DFT results

SnP (R3m)
functional: TASK
remark: doubtful: so small a gap may close between the k-points
theoretical VBM–CBM gap: 0.1 eV

YNi2In (No. 194)
functional: PBEsol
cell volume per atom: 17 Å³ per atom

Ta3W2Co (No. 123), cell parameters taken from Ta3W2Mo
functional: HSE03
theoretical VBM–CBM gap: 0.0 eV

6H-silicon carbide, (11-20) in-plane biaxial strain of +1%
functional: r2SCAN
unit-cell parameter a: 3.099 angstrom
cell parameter along the c axis: 15.26 angstrom
mass per unit volume: 3.168 g/cc
average distance from each atom to its closest neighbor: 1.891 angstrom
d_min(Si–first shell): 1.890 angstrom
distance from Si to its farthest first-shell neighbor: 1.910 angstrom
expt.: unstrained SiC (6H, P63mc): density = 3.21 g/cm³; unstrained SiC (α, hexagonal, P63mc): a = 3.073, c = 15.07 Å

GeSi6C (No. 156), (0001) in-plane biaxial strain of +1.5%
functional: SG4
cell volume per atom: 18 Å³ per atom

InGaS2 (C2)
functional: PBEsol
speed of sound (shear waves, polycrystal): 1.452 km/s
elastic-constant Debye temperature TD: 160.3 K

GaAl4P5 (No. 82)
functional: BEEF-vdW
cell volume per atom: 21 Å³ per atom

Ru2CuPtO8 (No. 71), (100) in-plane biaxial strain of -0.5%
functional: PBEsol
cell volume per atom: 10 Å³ per atom

HfZrCS (No. 186)
functional: PET-MAD-S 1.6 (machine-learned potential)
B0: 155 GPa

CaBeSbH (No. 156)
functional: PBEsol+D3(BJ)
theoretical VBM–CBM gap: 1.3 eV

GaAlNP (No. 160), (0001) in-plane biaxial strain of +1%
functional: HSE06
cell volume per atom: 16 Å³ per atom

AlZn (No. 8)
functional: BEEF-vdW
near-Fermi-level density of states (DOS, window half-width ≈ 0.2 eV): 0.327 states/eV per atom

Mg2Cd3ZnS6 (No. 115)
functional: PET-MAD-S 1.6 (machine-learned potential)
cell volume per atom: 23 Å³ per atom

Ba2Mg3In (No. 166), cell parameters taken from Ba2Mg3Al
functional: AM05
near-Fermi-level density of states (DOS, window half-width ≈ 0.2 eV): 0.818 states/eV per atom

NiSe2 (nickel diselenide) (No. 164), (0001) in-plane biaxial strain of +2.4%
functional: HSE06+D3(BJ)
theoretical VBM–CBM gap: 0.0 eV

Ti2NbCuAl4 (No. 47)
functional: TM
theoretical VBM–CBM gap: 0.0 eV

B2Se2ClF (No. 38)
functional: SevenNet-l3i5+D3(BJ) (machine-learned potential)
GH: 6.73 GPa
VRH Young's modulus: 17.58 GPa
highest Gamma-point phonon wavenumber of the calculated cell: 1219 cm-1
VRH Poisson's ratio: 0.306

Cs2Na2SIBr (No. 107)
functional: r2SCAN
remark: without LO-TO splitting
highest Γ-point phonon frequency: 307 cm-1

Sb2InGaS6 (No. 146)
functional: PET-OMat-S (machine-learned potential)
E_f: -0.3 eV/atom

Zn3CdSeS2Te (Cm)
functional: SOGGA
remark: doubtful: it includes the strain energy of another functional's geometry
E_f: -0.6 eV/atom

SrIrRh (No. 74)
functional: PBEsol
remark: without LO-TO splitting
highest Γ-point phonon frequency: 214 cm-1

WReSSe3 (No. 31)
functional: HISS
theoretical VBM–CBM gap: 0.0 eV

Zn3SnO (Pm-3m)
functional: r2SCAN
lowest zone-centre optic mode frequency (negative when imaginary): -130.4 cm-1

α-LiMgP
functional: LDA
theoretical VBM–CBM gap: 1.4 eV
expt.: optical gap = 2.43 eV (taken as a direct gap, at an unstated temperature)